First-principles data

r²SCAN predicts that V2P (Amm2) has a shear modulus G of 99 GPa and a Young's modulus (Y) of 259 GPa.
r²SCAN predicts that YThMn4Ge4 (P4/mmm, tetragonal) has a K0 of 92 GPa.
PBEsol+DMFT at 600 K gives VB2O4 (Cc, monoclinic) (double counting: following, bands: pbesol, kelvin: 600) a DMFT magnetic-ion character of the band-edge states (lesser of the two edge values, 0 if there is no gap or a broad band defines it) of 78 %.
r2SCAN+U gives Cu2Co3O4 (P2) a largest local moment of 2.45 μ_B, a magnetization of 0.00 T and a lowest energy among non-FM spin configurations, referenced to FM of -43 meV per magnetic atom.
r2SCAN+rVV10 gives LaAl3O6 (C2/c) an enthalpy of formation of -3.46 eV per atom.
HSE predicts that La5AsP3 (Cm, monoclinic) has a crystallographic density Dx of 5.21 g/cm^3 and an energy above the convex hull of competing phases of 25 meV atom⁻¹.
r²SCAN predicts that Mg2Ga2O5 (C2/m, monoclinic) has a volume per atom of 10.0 Å³/atom.
r2SCAN+rVV10 gives Sn2VO3(BO3) (P21/c, monoclinic) (remark: the magnetic order is undecided) a largest local moment of 1.41 μ_B, a magnetization of 0.19 T, an absolute spin polarisation at the Fermi level of 88 % and a lowest energy among non-FM spin configurations, referenced to FM of 0.0 meV per magnetic atom.
r2SCAN+U predicts that Mg3Mn2O5 (R-3m, rhombohedral) has a total magnetic moment per atom of 0.00 μ_B/atom.
r2SCAN+rVV10 predicts that Na4MgWO6 (C2/c, monoclinic) has a volume per atom of 11.1 Å³/atom.
r²SCAN predicts that CoRh3O6 (R3, rhombohedral) has a K0 of 257 GPa.
r2SCAN+rVV10 predicts that BiMnRhSe4 (P21/c, monoclinic) has an enthalpy of formation of -0.54 eV per atom.
HSE predicts that Ta3Pt5Sb5 (C2, monoclinic) has a calculated min. direct gap of 1.52 eV.
r²SCAN predicts that KFeO2 (R3, rhombohedral) has a shear modulus G of 15 GPa and a Young's modulus (Y) of 37 GPa.
r2SCAN+U+rVV10 predicts that NiCoScF7 (Pna21) has a volume per atom of 11.0 Å³/atom.
r²SCAN gives the (21-31) surface of YNi2Al3 (P6/mmm, hexagonal) (spin polarisation off) a surface formation energy of 1.78 J m⁻².
r2SCAN+rVV10 gives BiScTe3 (C2/m, monoclinic) a volume per atom of 32.9 Å³/atom.
r2SCAN+rVV10 gives Al2SeF4 (Cmcm) a crystallographic density Dx of 2.93 g/cm^3, an energy above the convex hull of competing phases of 99 meV atom⁻¹ and a cohesive energy of 5.08 eV per atom.
r²SCAN gives AlTiN (R3m, rhombohedral) a total magnetic moment per atom of 0.00 μ_B/atom.
r²SCAN predicts that TiMnB4 (Pbam) has a shear modulus G of 191 GPa and a Young's modulus (Y) of 454 GPa.
r2SCAN, harmonic gives Cs4(CN)I3 (Cm, monoclinic) a lowest Γ-point optical phonon frequency (r2SCAN, negative if imaginary) of 28 1/cm, a highest Γ-point phonon frequency without LO-TO splitting (r2SCAN) of 2121 1/cm, a lowest cell-doubling phonon frequency (r2SCAN, negative if imaginary) of 13 1/cm, a r2SCAN most negative phonon frequency (0 if no imaginary modes) of 0 1/cm, a phonon cutoff frequency from r2SCAN of 2122 1/cm and a first moment of the normalized r2SCAN phonon density of states of 136 1/cm.
r2SCAN+rVV10 gives AgNiPS4 (P21/c, monoclinic) a largest local moment of 1.38 μ_B, a magnetization of 0.00 T and a lowest energy among non-FM spin configurations, referenced to FM of -14 meV per magnetic atom.
scattering in proportion to the density of states in r2SCAN with spin-orbit coupling gives Na2Hg2Te3 (R-3m, rhombohedral) (temperature: 300) a S (undoped, T = 300 K, τ⁻¹ ∝ DOS) of -129 μV K⁻¹.
r2SCAN+rVV10 predicts that antifluorite K2ReCl6 (Fm-3m) has a volume per atom of 25.6 Å³/atom. In experiments on it, the volume is 26.64 Å³/atom (diffraction).